When ordered NaIn0.5Al0.5Se2 (space group I-4) (constrained to the Ag2InAlSe4 lattice) is calculated with HSE06, the calculated smallest direct gap is 3.356 eV.
We ran HISS on In3BN3P (space group P3m1) ((11-20)-plane biaxial strain: +2%) and found that its calculated smallest direct gap is 0.389 eV, its energy relative to the unstrained cell is 11.72 meV/atom and its mean in-plane stress, positive in tension is 6.381 GPa.
When SiO2 (space group Pna2_1) is calculated with LDA, the calculated smallest direct gap is 5.692 eV. Measurements on SiO2 (P42/mnm) find an optical gap of 8.75 eV (single crystal, 290 K, optical absorption threshold).
When GaAl2P3 (space group P3m1) is calculated with LDA, the calculated smallest direct gap is 2.059 eV.
When Ba2SrPbS4 (space group P2/m) is calculated with AM05, the calculated smallest direct gap is 2.425 eV.
We ran HSE06 on SrGeSO6 (space group P312) and found that its calculated smallest direct gap is 5.869 eV.
We ran mBEEF on SrCu2O2 (space group I4_1/amd) and found that its calculated smallest direct gap is 2.192 eV. In the lab, it shows a band gap of 3.2 eV (p-type).
When wurtzite CdSe (pressure: 6 GPa) is calculated with HSE06@PBE, the calculated smallest direct gap is 1.627 eV. As measured, CdSe (P63mc) at ambient pressure has a band gap of 1.8 eV (295 K).